gamma-AlLiO2 by DFT (PBEsol) -> heat of formation -2.75 eV atom⁻¹; vs lab value: formation enthalpy -1188.7 kJ/mol, or -3.0799 eV/atom (γ, 298.15 K, solution calorimetry)
tetragonal KO2 (I4/mmm, No. 139) by vdW-DF-cx -> average volume per atom 16.8 Å3/atom; vs lab value: volume 18.16 Å³/atom (diffraction)